crystal; symmetry; case; functional; remark; atomic volume [Å3/atom]; experimental value
orthorhombic LaInSiSn; Pmmm; -; LDA; -; 23.4; -
trigonal LiHfSe2; P-3m1; -; rev-vdW-DF2; -; 19.8; -
tetragonal scandium arsenate; I4_1/a; -; r2SCANh; -; 10.2; -
cubic Ca3AlO; Pm-3m; uniaxial strain ε = +1% along [110]; SOGGA; doubtful: the k-mesh, or the interpolation on it, may be too coarse; 22.1; -
monoclinic Cd2HgSe3; Cc; (001)-plane biaxial strain: +1.5%; MACE-MPA-0 (machine-learned potential); -; 31.1; -
rhombohedral Zr3Te2Se; R32; -; PBEsol; -; 22.0; -
trigonal SrMgAg2Ga2; P-3m1; -; MS0; -; 22.1; -
hexagonal YBiCu2O4; P-6m2; superlattice, 2/2 stacking; r2SCAN; -; 16.2; -
trigonal Ti2ZrS3Se3; P3m1; 2 GPa; optB88-vdW; -; 21.3; -
HfPd6Zn; P4/mmm; -0.75% biaxial strain in the (001) plane; r2SCAN; -; 15.1; -
hexagonal LuCd2; P6/mmm; -; r2SCAN; -; 23.1; -
orthorhombic Ba2Mg3CdSb4; C222; -; HSE06; -; 30.8; -
monoclinic SrZnIn; C2/m; -; r2SCAN; -; 26.5; -
cubic Cu7Si; Fm-3m; uniaxial strain ε = +1% along [110]; r2SCAN+rVV10; -; 11.4; -
perovskite potassium tantalate; -; relaxed from P4mm; LDA; -; 12.4; volume = 12.69 Å³/atom (298 K, diffraction)
monoclinic CuCd2InSe4; Cm; -; BEEF-vdW; -; 28.4; -
BTaO4; I41/amd; -; PET-MAD-S 1.6 (machine-learned potential); -; 8.8; volume = 8.82 Å³/atom (diffraction)
tetragonal LaMo2Si2C; P4/mmm; -; r2SCAN+SOC; -; 16.4; -
orthorhombic Ru2Cu2Zn3Cd; Fmmm; (001)-plane biaxial strain: +1%; PBEsol; -; 13.7; -
rhombohedral Mg2SeTe; R3m; (0001)-plane biaxial strain: -1.2%; HSE12; -; 29.2; -
orthorhombic cobalt phosphoselenide; Pmn2_1; -; PBEsol; -; 14.4; -
hexagonal Mg4IrAgGe2; P-6m2; -; optB88-vdW; -; 18.5; -
rhombohedral Ca4N2HI; R-3m; -; optB88-vdW; -; 19.1; -
hexagonal diamond (carbon); -; lonsdaleite-type starting structure; LDA; -; 5.5; volume = 5.66 Å³/atom (diffraction)
cubic Mg3HgS4; P-43m; (110)-plane biaxial strain: +3%; PBEsol+D4; -; 23.5; -
cubic BaSrZn; F-43m; -; rev-vdW-DF2; -; 42.0; -
hexagonal zinc telluride; P6_422; uniaxial strain ε = -2.4% along [1-100]; r2SCAN; -; 25.6; unstrained ZnTe (F-43m): volume = 28.22 Å³/atom (diffraction)
CuZn2GaS4; I-42m; -; r2SCAN; -; 19.1; volume = 19.03 Å³/atom (299 K, diffraction)
rhombohedral Sn3Te2Se; R32; -; optB88-vdW; -; 32.7; -
Co3NiCu8; P-3m1; -; BEEF-vdW; -; 11.8; -
Co4SiGe; P4/mmm; -; r2SCAN-L; -; 12.6; -
trigonal KNaTeCl6; P312; -; PET-OMAD-S (machine-learned potential); -; 31.1; -